Calculated properties

Compound & Space group & Case & measured & Functional & Remark & Result \\
\hline
SrNi₂V₂O₈ & I4₁cd, No. 110 & - & - & r²SCAN+U & - & largest atomic moment 1.68 μB; magnetisation 0.00 T; lead of parallel spins over the best other order -15 meV per magnetic atom \\
Ag₂GeSe₂S & Cmc2₁, No. 36 & nickel in an interstitial position (Niᵢ) & - & the study of a defect in HSE06 (with r²SCAN+rVV10's lattice and size correction) & - & defect's donor level by HSE06, below the conduction-band bottom 0.32 eV; defect's deepest level by HSE06, from the nearer band edge 0.32 eV \\
La₂Sn₅ & Cmmm, No. 65 & (010) slab & - & r2SCAN & - & surface energy 0.8 J/m² \\
Mg₂GeSiN₄ & Pmn2₁, No. 31 & platinum atom occupying a silicon lattice site (Pt(Si)) & - & r²SCAN, against HSE06's band edges & - & defect's donor level, below the conduction-band bottom 2.63 eV; defect's acceptor level, above the valence-band top 2.20 eV; defect's deepest level, from the nearer band edge 1.77 eV \\
Cu₂Au₆Ga & P4₂/mnm, No. 136 & (100) slab & - & r2SCAN & - & work function 4.6 eV \\
La2MgRuO6 & P21/c & - & - & r2SCAN & - & theoretical band gap 0.3 eV \\
Hf7NbN8 & Fm-3m & - & - & r2SCAN & - & shear modulus 163 GPa; Young's modulus 411 GPa \\
KNa₂BN₂ & I4/mmm, No. 139 & - & - & HSE06 & - & theoretical least direct gap 3.56 eV \\
Ti₃RhN & Cmcm, No. 63 & - & - & r2SCAN & - & density 6.47 g/cm³; energy above competing phases -6 meV/atom; cohesive energy 6.06 eV/atom; states at Fermi level 0.40 per eV per atom \\
K2ZrO3 & Pnma & - & - & HSE06 & - & theoretical least direct gap 5.29 eV \\
cubic BaZrO₃ & Pm3̄m, No. 221 & - & shear modulus = 103 GPa, Young's modulus = 240.5 GPa (polycrystal, 96% dense, 298 K) & r2SCAN & - & shear modulus 101 GPa; Young's modulus 250 GPa \\
Mg₂Ga₂Se₂S₃ & P3̄m1, No. 164 & - & - & HSE06+D3 & - & net moment 0.0 μB per atom \\
Ba₃PdZn₂ & Pnma, No. 62 & - & - & r2SCAN & - & net moment 0.0 μB per atom \\
Ba₇SrTa₁₆O₄₈ & P3̄1m, No. 162 & - & - & r²SCANh & - & net moment 0.0 μB per atom \\
Ga₂SeS & P3̄m1, No. 164 & - & - & r²SCAN+D3 & - & exfoliation energy 16.8 meV/Å² \\
BiCuP2Se6 & R-3 & - & BiCuP2Se6 (P-31c): band gap = 1.2 eV (powder, 295 K, diffuse reflectance) & DD-r²SCANH with spin-orbit coupling & - & theoretical band gap 1.7 eV \\
YbB₁₂ & Fm3̄m, No. 225 & - & - & r2SCAN & - & largest atomic moment 0.31 μB; magnetisation 0.00 T; size of the spin polarisation at Fermi level 0.00 %; lead of parallel spins over the best other order -5 meV per magnetic atom \\
La₃AlSe₆ & Cmc2₁, No. 36 & - & - & HSE06 & - & volume 30 Å³ per atom \\
Zr6C5 & C2/m & - & - & r2SCAN & - & energy of formation -1.0 eV per atom \\
CeTa₂Ru₃ & P4/mmm, No. 123 & - & - & r2SCAN & - & shear modulus 86 GPa; Young's modulus 223 GPa \\
Zr₂C & P3̄m1, No. 164 & - & - & r2SCAN & - & density 6.18 g/cm³; cohesive energy 7.03 eV/atom; states at Fermi level 0.497 per eV per atom \\
HgSO4 & Pmn21 & - & - & the study of doping limits (r²SCAN, against HSE06's band edges) & - & n-type doping limit below the conduction-band bottom 0.39 eV; p-type doping limit above the valence-band top 0.71 eV; lower doping limit 0.39 eV \\
BiScO4 & Cmmm & - & - & HSE06 & - & theoretical band gap 1.9 eV \\
InGa₁₅As₁₂P₄ & R3m, No. 160 & - & - & r²SCANh & - & theoretical band gap with spin-orbit coupling 1.61 eV; density 5.09 g/cm³; energy above competing phases 13 meV/atom \\
CaPdPb & P-62m & (11-21) surface & - & r2SCAN & on the PdPb side of (11−21), S next to Ca, H to Ca and Pd & energy of H2S's fragments side by side in r2SCAN -1.52 eV \\
NaNi₂S₂ & P3̄m1, No. 164 & - & - & r2SCAN & - & volume 16 Å³ per atom \\
Ga₃AlN₄ & Pm, No. 6 & - & Ga3AlN4 (alloy, P63mc): band gap = 3.95 eV (film, 106 nm, 300 K, spectroscopic ellipsometry) & DD-r²SCANH with spin-orbit coupling & - & theoretical band gap 4.4 eV \\
pyrochlore Hg₂Nb₂O₇ & - & - & - & derived from a search for surface states (r²SCAN) & a learned potential puts a cut that couldn't be used 0.56 J/m² lower; the crystal distorts in a learned potential & share of the crystal's semilocal gap that the face keeps 81 % \\
La₃Rh₂B₂N₃ & I4/mmm, No. 139 & - & - & r2SCAN & - & shear modulus 72 GPa; Young's modulus 187 GPa \\
BaLa₂Te₄ & Pnma, No. 62 & (001) slab & - & r2SCAN & - & surface energy 0.4 J/m² \\
Ag8Zn2Ga & C2/m & (111) surface & - & r2SCAN & - & surface energy 1.0 J/m² \\
CaGe2O5 & P-1 & (110) surface & - & r2SCAN & - & ionization potential 6.9 eV \\